First-principles data

compound	space group	system	method	remark	result	measured
Sc2O2Se	P-3m1, trigonal	uniaxial strain ∥ [0001]: -2%	r²SCAN	-	a 3.610 Å; cell length c 6.334 Å; density 4.667 g/cm³; mean NN distance 2.241 Å; d_min(O–first shell) 2.102 Å; maximum distance from O to its first-shell neighbors 2.142 Å	-
rhombohedral BaBiO3	-	-	r²SCAN	-	ΔEf -2.0 eV atom⁻¹	-
HfAlC2	P4/mmm, tetragonal	uniaxial strain ∥ [001]: -2.4%	r²SCAN	-	a 3.218 Å; cell length c 4.350 Å; density 8.459 g/cm³; mean NN distance 2.175 Å; d_min(C–first shell) 2.175 Å; maximum distance from C to its first-shell neighbors 2.276 Å	-
CsKAuAs	Ama2	on the lattice of RbKAuAs	PET-MAD-S 1.6 (machine-learned potential)	-	lowest zone-center optical phonon frequency (negative if imaginary) 47.80 cm⁻¹	-
FrKBrCl	P2/m, monoclinic	-	PET-MAD-S 1.6 (machine-learned potential)	-	isotropic shear modulus μ (Hill approximation) 6.49 GPa; Young's modulus (Voigt–Reuss–Hill average) 16.85 GPa; highest phonon frequency at q = 0 for the cell used in the calculation 129.8 cm⁻¹; enthalpy of mixing ΔH_mix from the R-3m end members FrKCl2 and FrKBr2 7.922 meV/atom; Hill-averaged Poisson ratio 0.298; longitudinal wave velocity of the polycrystalline aggregate 2.430 km s⁻¹	-
ZrTa2W	P4/mmm, tetragonal	-	PET-OMat-S (machine-learned potential)	-	lowest zone-center optical phonon frequency (negative if imaginary) 84.82 cm⁻¹	-
MgMnC2O6	R-3, rhombohedral	-1.5% equibiaxial strain in (10-10)	HSE06	-	computed energy band gap 5.4 eV	-
Li3AgGe2O6	P2_1, monoclinic	-	PBEsol	-	B0 72 GPa	-
CaCd2Zn2Te5	R3m, rhombohedral	-	HSE06	-	computed lowest direct band-gap energy E_dir 1.570 eV	-
MnPtO4	P-1, triclinic	-	optB88-vdW	doubtful: it includes the strain energy of another functional's geometry	ΔEf -1.2 eV atom⁻¹	-
AuInSn	P42/mmc	-	LDA	-	atomic volume 23 Å³ per atom	-
β-ZrSi	-	-	r²SCAN	-	a 3.770 Å; b-axis length 9.945 Å; cell length c 3.759 Å; density 5.623 g/cm³; mean NN distance 2.590 Å; d_min(Zr–first shell) 2.745 Å	a = 3.764, b = 9.917, c = 3.748 Å (diffraction, on the paper's own axes); ZrSi (FeB type, Pnma): density 5.65 g/cm³ (x-ray)
CsRbH2Se2	P1	-	HSE06	-	enthalpy of mixing ΔH_mix from the P-1 end members CsHSe and RbHSe 5.873 meV/atom	-
CaZrN2	R-3m	-	vdW-DF2	-	atomic volume 14 Å³ per atom	-
ZrRhPtAu	Pmmm	-	r2SCAN+SOC	-	ΔEf -0.8 eV atom⁻¹	-
ordered MgS0.2Se0.8	Immm, orthorhombic	+3.6% axial strain along [010] at fixed cross-section	r²SCAN	-	mean NN distance 2.683 Å; d_min(Se–first shell) 2.693 Å; maximum distance from Se to its first-shell neighbors 2.806 Å	-